According to r²SCAN+U, NbCu2Ba2F12 [P-1, no. 2] (remark: the magnetic order is undecided) has a magnetic moment of 0.06 μ_B/atom. According to r2SCAN, lanthanum oxide nitrate (LaO(NO3)) [Pmmn, no. 59] has a crystal density of 4.66 g/cm^3, an energy above the lowest-energy combination of other phases of 40 meV/atom and a cohesive energy of 5.12 eV/atom. According to r2SCAN, Mo3Na2Te3O16 [C2, no. 5] has a crystal density of 4.78 g/cm^3, an energy above the lowest-energy combination of other phases of 9 meV/atom and a cohesive energy of 4.72 eV/atom. According to HSE06, CuGaMo2O8 [C2/c] has a calculated band gap of 1.20 eV. According to an optimally tuned hybrid (PBE-based), MgCN2 [R-3m] has a calculated difference between the minimum direct gap and the fundamental gap with the optimally tuned hybrid functional of 0.80 eV, a tuned short-range Fock exchange fraction α of 36.4 % and a spread of the Wannier function used for tuning of 3.23 Å². At the r2SCAN level, the Nb2TiC2(01-15) surface [R-3m, no. 166] shows an electron work function of 4.27 eV. At the r2SCAN level, TiTbSi [P4/nmm, no. 129] shows a K0 of 93 GPa. At the r2SCAN level, NiVNb [Amm2, no. 38] shows a K0 of 208 GPa. At the r2SCAN level, Ba3Zr2O7 [I4/mmm] shows a G of 70 GPa and an E of 179 GPa. At the HSE06 level, Cd2CaP2 [P-3m1, no. 164] shows a calculated minimum vertical gap between the valence and conduction bands of 1.60 eV and a calculated fundamental gap including spin–orbit effects of 1.58 eV. As measured, it has a band gap of 1.58 eV (powder, photoluminescence). At the PBEsol level, chromium gallium carbide MAX phase shows an E_f of -0.20 eV/atom. At the r2SCAN level, the ilmenite-type potassium metaantimonate(0001) surface shows a surface energy σ of 0.27 J/m^2. At the r2SCAN level, the Co5MgY12(110) surface [Immm, no. 71] shows an electron work function of 3.26 eV. At the r²SCAN+rVV10 level, the AgGaSe2O8(001) surface [C2/m, no. 12] shows a surface energy σ of 0.49 J/m^2. According to r2SCAN, iron cobaltite (Co2FeO4) [Imma, no. 74] has a magnetic moment of 0.29 μ_B/atom. In the lab, Co2FeO4 (spinel, Fd-3m) shows a saturation moment per atom of 0.143 μB. According to r2SCAN, GeSi2Se6 [C2/c] has an E_f of -0.39 eV/atom. According to the RPA on formation and cohesion (on r²SCAN's orbitals), SrCa(O2)2 [P4/mmm] has a RPA formation energy of -2.12 eV/atom and a RPA cohesive energy of 4.27 eV/atom. At the r²SCAN+rVV10 level, V2Y2O7 [Fd-3m, no. 227] shows a largest atomic magnetic moment of 0.83 μ_B, a saturation magnetic polarisation Js of 0.19 T, an abs(P(EF)) of 100 % and an E(lowest non-FM order) − E(FM) of 9 meV per magnetic atom. According to r²SCAN+D4, the PtC8S4F12(001) surface [P21/c, no. 14] has a surface energy σ of 0.09 J/m^2. At the r2SCAN level, the Co5Mn(100) surface [Cmmm, no. 65] shows a surface energy σ of 2.44 J/m^2. According to r2SCAN, Hf7SiO16 [P1, no. 1] has a magnetic moment of 0.00 μ_B/atom. According to HSE06 with spin-orbit coupling, Ag3Cs3As2 [R-3m, no. 166] has a difference between the direct and fundamental band gaps (HSE06+SOC) of 0.10 eV and a decrease in the HSE06 bandgap on including SOC of 0.01 eV. According to HSE06, RuScSr2O6 [C2/m, no. 12] has a largest atomic magnetic moment of 1.63 μ_B, a saturation magnetic polarisation Js of 0.00 T and an E(lowest non-FM order) − E(FM) of -40 meV per magnetic atom. Experimentally, RuScSr2O6 (P21/c) has an ordered moment of 1.97 μB (for Ru, 3 K, neutron powder diffraction). According to r2SCAN, Y4GaS2 [Cmcm] has a calculated band gap of 0.00 eV.